Simulation summary

optB88-vdW run on RbAuF6 [R-3m] finished: volume per atom = 16.4 Å^3/atom
r2SCAN run on Ca2SnO4 [Pbam], +2% biaxial strain in the (100) plane finished: volume per atom = 13.5 Å^3/atom [measured: unstrained Ca2SnO4 (Pbam): volume 13.02 Å³/atom (diffraction)]
MACE-MPA-0 (machine-learned potential) run on Mg2Ni2Si3 [C2/m], pressurized to 2 GPa finished: volume per atom = 13.9 Å^3/atom
SevenNet-l3i5 (machine-learned potential) run on Pt3Al4 [R-3m] finished: volume per atom = 15.7 Å^3/atom
HSE06 run on In4Ga2AlAs7 [C2], (001) plane strained biaxially by +1.6% finished: volume per atom = 26.4 Å^3/atom
PET-OMat-S (machine-learned potential) run on CaMoO4 [P4/nbm] finished: volume per atom = 13.4 Å^3/atom [measured: CaMoO4 (I41/a): volume 12.99 Å³/atom (298 K, diffraction)]
r2SCAN run on Pb7SnSe8 [Fm-3m] finished: volume per atom = 29.2 Å^3/atom
GFN1-xTB (tight binding) run on In5GaN5As [Cm], (001) plane strained biaxially by +1% finished: volume per atom = 17.8 Å^3/atom
PBEsol run on Sr2RuMnO6 [P4/mbm] (remark: doubtful) finished: volume per atom = 11.4 Å^3/atom
PBEsol run on Ga7Ge5 [Cm] finished: volume per atom = 18.3 Å^3/atom
HSE06 run on Ba3CaHf2Se8 [P-3m1] finished: volume per atom = 33.6 Å^3/atom
PBEsol run on VRh3 [Pm-3m], (111) plane strained biaxially by +1.6% finished: volume per atom = 13.6 Å^3/atom [measured: unstrained VRh3 (Pm-3m): volume 13.55 Å³/atom (diffraction)]
Stillinger-Weber (force field) run on Cd6S5Se [R3m] finished: volume per atom = 25.3 Å^3/atom
PBEsol run on TiNbPb2As2 [P4mm] finished: volume per atom = 20.8 Å^3/atom
MACE-MPA-0+D3(BJ) (machine-learned potential) run on ScTaO4 [Pnc2] finished: volume per atom = 11.7 Å^3/atom
HSE06 run on B7N2P2As3 [Cm] finished: volume per atom = 10.6 Å^3/atom
PBEsol run on Fe2Co9Pd [P3m1], +1% uniaxial strain along [0001] finished: volume per atom = 11.0 Å^3/atom
MACE-MPA-0 (machine-learned potential) run on Ca2RuO4 [Cmce], pressurized to 4 GPa finished: volume per atom = 12.4 Å^3/atom [measured: Ca2RuO4 (Pbca) at ambient pressure: volume 12.69 Å³/atom (diffraction)]
CHGNet 0.3.0 (machine-learned potential) run on rhombohedral Ba2BiTaO6 finished: volume per atom = 16.3 Å^3/atom
HSE06 run on ordered Mg0.5Cd0.5Se [P-3m1] finished: volume per atom = 21.9 Å^3/atom
PET-OMat-S+D3(BJ) (machine-learned potential) run on Hg4SSeTe2 [P1] finished: volume per atom = 31.3 Å^3/atom
PBEsol run on Ga2S2Te [Immm] finished: volume per atom = 22.4 Å^3/atom
SevenNet-l3i5 (machine-learned potential) run on Mg2Y3Tl [P-3m1] finished: volume per atom = 27.3 Å^3/atom
r2SCAN run on InGa5P2As4 [P3m1] finished: volume per atom = 22.8 Å^3/atom